Calculated properties

We ran LDA on Bi4Cd2SiSn (#121) and found that its lowest optical phonon at the zone centre (negative if imaginary) is 19.12 cm⁻¹. When SSeW (#187) (applied [1-100]–[0001] shear of +3.6%) is calculated with LDA, the lowest optical phonon at the zone centre (negative if imaginary) is 22.96 cm⁻¹. We ran MEAM (force field) on AlCo7 (#225) (uniaxial [001] strain of +1.5%) and found that its lowest optical phonon at the zone centre (negative if imaginary) is -67.13 cm⁻¹. We ran SevenNet-l3i5+D3(BJ) (machine-learned potential) on LiTiNO (Pmmn) and found that its lowest optical phonon at the zone centre (negative if imaginary) is 116.1 cm⁻¹. We ran PBEsol on SnTi3 (#221) and found that its lowest optical phonon at the zone centre (negative if imaginary) is 165.1 cm⁻¹. When ordered Rb0.6Li0.4I (#71) is calculated with SevenNet-l3i5+D3(BJ) (machine-learned potential), the lowest optical phonon at the zone centre (negative if imaginary) is 23.70 cm⁻¹. We ran MACE-MPA-0 (machine-learned potential) on CdCl6K2Sr (#225) and found that its lowest optical phonon at the zone centre (negative if imaginary) is -61.20 cm⁻¹. When Ba4PSb3Zn2 (#8) is calculated with PBEsol, the lowest optical phonon at the zone centre (negative if imaginary) is 42.49 cm⁻¹. We ran rigid-ion Morse (force field) on A-Gd2O3 (-2.4% equibiaxial strain in (10-10)) and found that its lowest optical phonon at the zone centre (negative if imaginary) is 86.48 cm⁻¹. We ran PET-MAD-S 1.6+D3(BJ) (machine-learned potential) on FS3SbSe2 (#1) and found that its lowest optical phonon at the zone centre (negative if imaginary) is 32.84 cm⁻¹. We ran PBEsol on ordered Si1.5Ge1.5N4 (#166) and found that its lowest optical phonon at the zone centre (negative if imaginary) is 220.0 cm⁻¹, its mean electronic relative permittivity is 6.037, its long-wavelength refractive index (mean over directions) is 2.457 and its birefringence (extraordinary less ordinary index) is 0.047. We ran r2SCAN on Ag4Au (#87) and found that its lowest optical phonon at the zone centre (negative if imaginary) is 84.77 cm⁻¹. We ran PBEsol on K3Rb3S2Se3Te (#146) (uniaxial [1-100] strain of -1.5%) and found that its lowest optical phonon at the zone centre (negative if imaginary) is 30.33 cm⁻¹. We ran MACE-MPA-0 (machine-learned potential) on Sb2Se5 (#15) and found that its lowest optical phonon at the zone centre (negative if imaginary) is 23.53 cm⁻¹. When HfZr3N (Pm-3m) is calculated with MACE-MPA-0 (machine-learned potential), the lowest optical phonon at the zone centre (negative if imaginary) is 91.25 cm⁻¹. We ran PET-OMat-S (machine-learned potential) on IrLiSiZr (#216) and found that its lowest optical phonon at the zone centre (negative if imaginary) is 185.2 cm⁻¹, its mean lattice thermal conductivity at 300 K is 8.973 W/(m K) and its mean lattice thermal conductivity at 300 K with a single isotope of each element is 9.187 W/(m K). We ran PBEsol on AsLaPt (#109) (-1.5% equibiaxial strain in (110)) and found that its lowest optical phonon at the zone centre (negative if imaginary) is 34.13 cm⁻¹. We ran r²SCAN+D3(BJ) on 1T-HfS2 (P-3m1) (at 8 GPa) and found that its lowest optical phonon at the zone centre (negative if imaginary) is 180.6 cm⁻¹. We ran HSE06 on Ta3Ti (#71) (at 8 GPa) and found that its lowest optical phonon at the zone centre (negative if imaginary) is 50.43 cm⁻¹. We ran PET-OMat-S+D3(BJ) (machine-learned potential) on chalcopyrite CuGaSe2 (#122) (+2.25% equibiaxial strain in (110)) and found that its lowest optical phonon at the zone centre (negative if imaginary) is 55.74 cm⁻¹. We ran PBEsol on Ge2HfO8Zr (#119) (+1.6% equibiaxial strain in (100)) and found that its lowest optical phonon at the zone centre (negative if imaginary) is 120.5 cm⁻¹, its mean lattice thermal conductivity at 300 K is 9.006 W/(m K), its lattice thermal conductivity across the c axis at 300 K is 8.590 W/(m K), its lattice thermal conductivity along the c axis at 300 K is 9.838 W/(m K) and its mean lattice thermal conductivity at 300 K with a single isotope of each element is 9.076 W/(m K). We ran PBEsol on ordered Mg0.8Zn0.2Se (#160) (uniaxial [1-100] strain of +3%) and found that its lowest optical phonon at the zone centre (negative if imaginary) is 30.21 cm⁻¹. When zinc-blende CdS (uniaxial [001] strain of +1%) is calculated with r2SCAN, the lowest optical phonon at the zone centre (negative if imaginary) is 226.4 cm⁻¹, the mean lattice thermal conductivity at 300 K is 15.40 W/(m K), the lattice thermal conductivity across the c axis at 300 K is 15.33 W/(m K), the lattice thermal conductivity along the c axis at 300 K is 15.53 W/(m K) and the mean lattice thermal conductivity at 300 K with a single isotope of each element is 16.23 W/(m K). In experiments on unstrained CdS (P63mc), the thermal conductivity is 20 W/(m K) (283 K, handbook value). In experiments on unstrained CdS (greenockite, P63mc), the thermal conductivity is 14 W/(m K) (in the basal plane) and the thermal conductivity is 16 W/(m K) (along c). We ran PBEsol on Hf2TiRh (P4/mmm) and found that its lowest optical phonon at the zone centre (negative if imaginary) is 86.61 cm⁻¹.